Simulation summary

| Formula | Space group | Case | Functional | Remark | Heat of formation [eV atom⁻¹] | experiment |
|---|---|---|---|---|---|---|
| CuPt-ordered InGaAs2 | - | - | DFT-PBE | - | -0.3 | - |
| SnSiO4 | P2 | - | BLYP | - | -1.9 | - |
| SmPdGa3 | I-4m2 | - | DFT-PBE | - | -0.6 | - |
| Heusler Ni2MnSb | Fm-3m | - | DFT-PBEsol | - | -0.1 | - |
| InGa2As3 | C222 | - | MACE-MPA-0+D3(BJ) (machine-learned potential) | - | -0.3 | - |
| calcio-olivine (Ca2SiO4) | - | - | DFT-PBE | doubtful: it includes the strain energy of another functional's geometry | -3.1 | formation enthalpy -2253 kJ/mol (γ, 298 K) |
| CoIn2TiN4 | P-6m2 | - | PET-OMat-S (machine-learned potential) | - | -0.1 | - |
| Sn2SSe3 | P-3m1 | ordered, space group P-3m1, 25% unlike pairs | PET-MAD-S 1.6+D3(BJ) (machine-learned potential) | - | -0.5 | - |
| Mg3Zn3TeS2Se3 | P31m | - | DFT (LDA) | - | -0.9 | - |
| Ag2CaH2Cl2 | P4/mmm | - | PBE+D3(BJ) | - | -0.4 | - |
| PtCuGa2 | P4/mmm | - | DFT-PBE | - | -0.3 | - |
| Mo4S2Se3Te3 | P3m1 | - | PBE+D3(BJ) | - | -0.6 | - |
| IrAg3 | Pmm2 | - | PET-OMat-S (machine-learned potential) | - | 0.3 | - |
| PdPtGe2 | Pmn21 | - | DFT-PBEsol | - | -0.5 | - |
| Sb2WO6 | Aea2 | - | DFT-PBE | doubtful: it includes the strain energy of another functional's geometry | -1.6 | - |
| RbSr2AsI2 | P-6m2 | - | DFT (r2SCAN) | doubtful: it includes the strain energy of another functional's geometry | -1.7 | - |
| Hf2S3Se | - | sheet | DFT-PBE | - | -1.5 | - |
| NaNbSeS | P-6m2 | - | MS2 | doubtful: it includes the strain energy of another functional's geometry | -1.2 | - |
| Sr4RhNbO8 | C2/m | - | DFT-PBE | doubtful: it includes the strain energy of another functional's geometry | -2.5 | - |
| B2Al3P2As3 | Imm2 | - | PET-MAD-S 1.6 (machine-learned potential) | - | -0.3 | - |
| AlInN2 | Pmma | - | rev-vdW-DF2 | - | -0.2 | - |
| Lu2O3 | Ia-3 | - | PW91 | doubtful: it includes the strain energy of another functional's geometry | -3.6 | formation enthalpy -3.893 eV/atom (powder, 298 K, combustion calorimetry) |
| KCdLuH6 | P3m1 | - | DFT (r2SCAN) | - | -0.1 | - |
| Ga2Al2SiO8 | C2/m | - | DFT-PBEsol | - | -2.5 | - |